First-principles data

PBE run on trigonal Te [P3₁21], -1.5% [11-20] uniaxial strain finished: mean atomic volume = 35.1 Å³ per atom [experiment: unstrained Te (P3121): volume = 34.00 Å³/atom (diffraction)]
r2SCAN run on monoclinic HfO₂ [P2₁/c] finished: mean atomic volume = 11.4 Å³ per atom [experiment: volume = 11.53 Å³/atom (diffraction)]
r2SCAN run on WO3 [P4/nmm] finished: mean atomic volume = 14.0 Å³ per atom [experiment: volume = 13.83 Å³/atom (diffraction)]
MACE-MPA-0 (machine-learned potential) run on cubic Na₃SbO₃ [I-43m], at p = 9 GPa finished: mean atomic volume = 13.7 Å³ per atom
PET-OMat-S (machine-learned potential) run on monoclinic GeCPb₆ [Cm] finished: mean atomic volume = 30.8 Å³ per atom
PBEsol run on HfZr3C4 [P4/mmm], -0.5% biaxial strain in the (001) plane finished: mean atomic volume = 12.5 Å³ per atom
PBE run on cubic ZnCNi₃ [Pm-3m] finished: mean atomic volume = 10.7 Å³ per atom
GFN1-xTB (tight binding) run on rhombohedral B₄PAs₂Sb [R3m] finished: mean atomic volume = 13.6 Å³ per atom